## Ta2VCrCo2 (C2/m)
PET-OMat-S (machine-learned potential) results
formation energy from the elements: -0.2 eV atom⁻¹

## Ca<sub>6</sub>HfSe<sub>2</sub>S<sub>6</sub> (Fm-3m, no. 225)
DFT (PBEsol) results
formation energy from the elements: -2.0 eV atom⁻¹

## La<sub>2</sub>ScAlO<sub>6</sub> (R-3, no. 148)
r2SCAN+rVV10 results
formation energy from the elements: -3.8 eV atom⁻¹

## Al2ZnGeN4 (I-4)
r2SCAN meta-GGA results
formation energy from the elements: -1.0 eV atom⁻¹

## Ti<sub>2</sub>Bi (I4/mmm, no. 139)
r2SCAN meta-GGA results
formation energy from the elements: -0.2 eV atom⁻¹

## K<sub>2</sub>TaSBr<sub>5</sub> (I4mm, no. 107)
DFT (PBEsol) results
formation energy from the elements: -1.4 eV atom⁻¹

## Mg2AuN (R3m)
DFT (PBEsol) results
formation energy from the elements: -0.6 eV atom⁻¹

## Zr<sub>2</sub>PdSi<sub>2</sub> (Immm, no. 71)
HSE06 hybrid DFT results
formation energy from the elements: -1.1 eV atom⁻¹

## AgInS2 (P3m1)
SCAN results
remark: doubtful: it includes the strain energy of another functional's geometry
formation energy from the elements: -0.5 eV atom⁻¹

## Pd<sub>5</sub>Al (P4/mmm, no. 123)
PET-OMAD-S (machine-learned potential) results
formation energy from the elements: -0.4 eV atom⁻¹

## Ti<sub>4</sub>NbCo (P4/mmm, no. 123)
r2SCAN meta-GGA results
formation energy from the elements: -0.1 eV atom⁻¹

## MoRh6Ga (P4/mmm)
HSE06 hybrid DFT results
formation energy from the elements: -0.4 eV atom⁻¹

## VGe<sub>2</sub> (I4/mmm, no. 139)
DFT (PBEsol) results
formation energy from the elements: -0.2 eV atom⁻¹

## Sn<sub>5</sub>Ge<sub>3</sub>Si<sub>2</sub> (Cm, no. 8)
HSE06 hybrid DFT results
remark: doubtful: it includes the strain energy of another functional's geometry
formation energy from the elements: 0.1 eV atom⁻¹

## CuGe<sub>2</sub>Sb<sub>3</sub> (Imm2, no. 44)
PET-MAD-S 1.6 (machine-learned potential) results
formation energy from the elements: 0.1 eV atom⁻¹

## CaSnSeO<sub>6</sub> (P312, no. 149)
RPA@r2SCAN results
formation energy from the elements: -1.7 eV atom⁻¹

## TaRuAs (F-43m, no. 216)
DFT (PBEsol) results
formation energy from the elements: -0.4 eV atom⁻¹

## L10 NiPt (P4/mmm)
TM results
formation energy from the elements: -0.1 eV atom⁻¹
measured: Pt0.5Ni0.5 (alloy, Fm-3m): formation enthalpy -9.264 kJ/mol (298 K, solid solution, from solid Pt and Ni)

## In<sub>6</sub>As<sub>5</sub>Sb (P-4m2, no. 115)
r2SCAN meta-GGA results
formation energy from the elements: -0.4 eV atom⁻¹

## Au<sub>3</sub>Sb (I4/mmm, no. 139)
PET-OMat-S (machine-learned potential) results
formation energy from the elements: 0.0 eV atom⁻¹

## Ni<sub>2</sub>CuIn (I-4m2, no. 119)
BEEF-vdW results
formation energy from the elements: 0.0 eV atom⁻¹

## ZnPd<sub>2</sub>In (Fm-3m, no. 225)
LAK results
formation energy from the elements: -0.5 eV atom⁻¹

## Al<sub>7</sub>P<sub>2</sub>Bi<sub>3</sub>Sb<sub>2</sub> (R3m, no. 160)
HSE06 hybrid DFT results
formation energy from the elements: -0.2 eV atom⁻¹

## WAuSe<sub>4</sub> (P2/m, no. 10)
HSE06 hybrid DFT results
formation energy from the elements: -0.1 eV atom⁻¹

## TiPd<sub>2</sub>Zn (I4/mmm, no. 139)
HSE06 hybrid DFT results
formation energy from the elements: -0.7 eV atom⁻¹

## ZnInGaS<sub>4</sub> (I-4, no. 82)
SOGGA results
formation energy from the elements: -0.7 eV atom⁻¹

## AgIn<sub>5</sub> (P4/mmm, no. 123)
r2SCAN+SOC results
formation energy from the elements: 0.0 eV atom⁻¹

## RbMoF6 (R-3)
r2SCAN+rVV10 results
formation energy from the elements: -2.9 eV atom⁻¹
measured: formation enthalpy -2099 kJ/mol (298 K, alkaline hypochlorite hydrolysis calorimetry)

## KScCdF<sub>6</sub> (P312, no. 149)
PET-MAD-S 1.6 (machine-learned potential) results
formation energy from the elements: -3.4 eV atom⁻¹

## MoPd<sub>2</sub> (R-3m, no. 166)
HSE06 hybrid DFT results
formation energy from the elements: 0.0 eV atom⁻¹

## La2YCl3 (C2/m)
DFT-LDA results
remark: doubtful: it includes the strain energy of another functional's geometry
formation energy from the elements: -1.6 eV atom⁻¹

## BaZrAs<sub>2</sub>O<sub>8</sub> (P-3m1, no. 164)
DFT (PBEsol) results
formation energy from the elements: -2.2 eV atom⁻¹